DFT results

According to r2SCAN meta-GGA, Sc2Ru5B4 [Pbam] has a cell volume per atom of 12 Å³/atom.

At the r2SCAN meta-GGA level, Zr2Co2Ni [C2/c] shows a cell volume per atom of 15 Å³/atom.

According to r2SCAN+rVV10, C20H16Cd2N10O16 [P-1] has a cell volume per atom of 10 Å³/atom.

According to r2SCAN meta-GGA, Sc2Co5GeB2 [P4/mbm] has a cell volume per atom of 11 Å³/atom.

At the r2SCAN+U level, CrVO4-type VPO4 [Cmcm] shows a cell volume per atom of 11 Å³/atom. Measurements on it find a volume of 10.65 Å³/atom (diffraction).

According to r2SCAN meta-GGA, NbPdPt2 [Pmmn] has a cell volume per atom of 15 Å³/atom.

At the r2SCAN+rVV10 level, UAsTe [P4/nmm] shows a cell volume per atom of 26 Å³/atom. In the lab, it shows a volume of 25.36 Å³/atom (diffraction).

According to r2SCAN meta-GGA, Li4ZnSeO6 [C2] has a cell volume per atom of 9 Å³/atom.

At the r2SCAN meta-GGA level, Mg2InSn3 [P4/mmm] shows a cell volume per atom of 25 Å³/atom.

At the r2SCAN+U level, PbBiFeTiO6 [Imm2] shows a cell volume per atom of 13 Å³/atom.

At the r2SCAN meta-GGA level, BaNi2Ga [P63/mmc] shows a cell volume per atom of 21 Å³/atom.

According to r2SCAN meta-GGA, Sc2TiGa9 [P4/mmm] has a cell volume per atom of 16 Å³/atom.